DFT results

Task: estimate the SOGGA result for ZnSr₂Ba (space group P4/mmm).
Answer: density of states within about 0.2 eV of the Fermi energy 1.147 states/eV per atom and Fermi-surface average of v_F 2.995 10⁵ m/s

Q: What does r2SCAN+rVV10 give for the neutral Mg_{In} defect in In₂Mg₃Ca₃ (space group P-62m) (supercell size: 24 atoms)?
A: The density of states within about 0.4 eV of the Fermi energy is 0.603 states/eV per atom.

Task: estimate the SevenNet-l3i5 (machine-learned potential) result for BaIrRhSi2 (space group I-4m2).
Answer: formation energy per atom -0.8 eV/atom

Q: What does r2SCAN give for LiFeSn2O6 (space group C2/c) (remark: not the ground state)?
A: The maximum local spin moment is 4.033 μB.

Task: estimate the HISS result for a (10-11)-oriented surface of α-quartz germanium oxide (space group P3₁21) (6.9-Å-thick slab).
Answer: ionisation energy 9.6 eV

Task: estimate the r2SCAN result for the Se_{Te} defect (site 2 of 4) in Hg₃Cd₃S₂Te₄ (space group Pm) (1 out of 8).
Answer: lattice constant a 7.720 Å, cell parameter along the b axis 4.468 Å, lattice constant c 10.96 Å, average distance from the impurity site to the 4 nearest atoms 2.681 Å and relative change in volume per atom -1.617 %

Q: What does DD-RSH-CAM give for S substituting for Cl in YOCl (space group R-3m) (1 in 8)?
A: The calculated gap between the highest occupied and lowest unoccupied levels is 3.252 eV and the total spin magnetic moment of the cell is 1 μB.

Q: What does r2SCAN give for Cu₃Ag₁₇ (space group P1)?
A: The lattice constant a is 6.398 Å, the cell parameter along the b axis is 7.538 Å and the lattice constant c is 7.562 Å.

Q: What does HSE06 give for a (110)-oriented surface of Ni₃Pd₂PtFe₄ (space group P4mm) (3.7-Å-thick slab)?
A: The calculated bandgap energy is 0.0 eV.

Task: estimate the PET-OMat-S+D3(BJ) (machine-learned potential) result for manganese(II) carbonate (space group P2/c) (remark: not the ground state).
Answer: cell volume per atom 11 A^3/atom
When MnCO3 (R-3c) is measured, the volume is 10.29 Å³/atom (295 K, diffraction).

Q: What does PET-OMAD-S (machine-learned potential) give for the C_{As} defect (site 2 of 2) in In₄PAs₂Sb (space group I-4) (1 out of 8)?
A: The substitutional energy is 3.2 eV.

Q: What does HISS+SOC give for RuNbTa₂ (space group Fm-3m)?
A: The density of states within about 0.2 eV of the Fermi energy is 0.445 states/eV per atom and the Fermi-surface average of v_F is 5.680 10⁵ m/s.

Q: What does PBEsol give for the neutral Cᵢ defect in RuNbK₂O₆ (space group Fm-3m) (supercell size: 30 atoms)?
A: The density of states within about 0.4 eV of the Fermi energy is 0.425 states/eV per atom.

Task: estimate the LDA result for the Br_{Te} defect in Ga₂S₂Te (space group I4₁md) (1 out of 6) (remark: doubtful: it includes the strain energy of another functional's geometry).
Answer: substitutional energy 0.3 eV

Q: What does LDA give for a (11-20)-oriented surface of Mg₅CaP₄ (space group P-3m1) (6.3-Å-thick slab)?
A: The E_vac − E_CBM is 3.9 eV.

Q: What does PBEsol give for a (110)-oriented surface of CoFeTi₂Sb₂ (space group I-42d) (8.3-Å-thick slab)?
A: The avg. NN distance r_NN is 2.386 Å, the z_max − z_min of the slab's atomic positions is 6.482 Å and the shortest interatomic distance is 2.281 Å.